| Compound | Space group | Case | Method | Atomic volume [Å3/atom] | experiment |
|---|---|---|---|---|---|
| PtCuAl4 | P4/mmm | - | MACE-MPA-0 (machine-learned potential) | 17 | - |
| monoclinic HfO4Si | P2_1 | - | PBEsol | 21 | HfO4Si (I41/amd): volume 10.73 Å³/atom (diffraction) |
| tetragonal AlBi2O6Ti | P4/mmm | at 1.5 GPa | PBEsol | 11 | - |
| tetragonal Ca2O6TiZr | P4/mmm | - | r2SCAN | 13 | - |
| rutile GeO2 | P42/mnm | - | PBEsol | 9 | volume 9.26 Å³/atom (diffraction) |
| PbSn2Se3 | P-3m1 | - | PET-MAD-S 1.6 (machine-learned potential) | 28 | - |
| HfZr2NbO8 | P-4m2 | - | PBE | 11 | - |
| trigonal ordered Sn0.125Si0.875C | P3m1 | -0.8% biaxial strain in the (0001) plane | GFN1-xTB (tight binding) | 11 | - |
| rhombohedral ordered In1.5Ga0.5O3 | R3 | - | LDA | 12 | - |
| orthorhombic GeHf2O8Sn | Immm | at 5 GPa | MACE-MPA-0 (machine-learned potential) | 12 | - |
| orthorhombic LiScZr2 | Pmm2 | at 6 GPa | PET-OMAD-S (machine-learned potential) | 19 | - |
| hexagonal Al4LaTi | P6/mmm | - | PBEsol | 20 | - |
| LaScO3 | P3m1 | - | PBEsol | 14 | LaScO3 (Pnma): volume 13.31 Å³/atom (diffraction) |
| BaCaSi4 | P2/m | - | PET-OMAD-S (machine-learned potential) | 23 | - |
| TaNb2WO8 | Cmm2 | - | LDA | 11 | - |
| CsCl-type AuLi | - | - | PBE+D4 | 14 | - |